DFT-PBEsol gives La4SbTe3 (C2/m) a volume of 32.9 Å³ per atom.
Stillinger-Weber (force field) predicts that CdZn3Se3Te (P3m1) has a volume of 25.2 Å³ per atom.
DFT-PBEsol predicts that ordered In0.4Ga0.6As0.2Sb0.8 (No. 44) has a volume of 29.6 Å³ per atom.
MACE-MPA-0 (machine-learned potential) predicts that Ta3NbO10 (Pm) has a volume of 17.5 Å³ per atom.
DFT (r2SCAN) gives ordered Ta0.5Nb0.5C (No. 129) a volume of 11.2 Å³ per atom.
PET-OMat-S (machine-learned potential) gives AlGa4Rh (No. 140) a volume of 17.0 Å³ per atom.
EAM (force field) predicts that Mo5Ta4Ti (No. 123) has a volume of 16.6 Å³ per atom.
DFT (r2SCAN) predicts that Al3CuRu2 (No. 123) has a volume of 13.2 Å³ per atom.
AM05 predicts that MoCu2Ru2Ni3 (Pmm2) has a volume of 12.1 Å³ per atom.
DFT (r2SCAN) gives Ga3Y (No. 221) a volume of 19.1 Å³ per atom.
SevenNet-0 (machine-learned potential) gives Ge2SiN4 (No. 160) a volume of 9.6 Å³ per atom.
SOGGA predicts that ordered Hf0.5Ti0.5V5 (No. 12) has a volume of 13.9 Å³ per atom.
PET-MAD-S 1.6 (machine-learned potential) gives Pd4Ru2Os (No. 12) a volume of 14.3 Å³ per atom.
MACE-MPA-0 (machine-learned potential) predicts that LiRuO3 (Pnma) has a volume of 9.8 Å³ per atom.
Experimentally, TaKO3 (Pm-3m) has a volume of 12.69 Å³/atom (298 K, diffraction). r2SCAN+SOC gives TaKO3 (No. 148) a volume of 15.2 Å³ per atom.
HSE06+D3 predicts that ordered GaAl0.5In0.5Se3 (No. 8) has a volume of 24.4 Å³ per atom.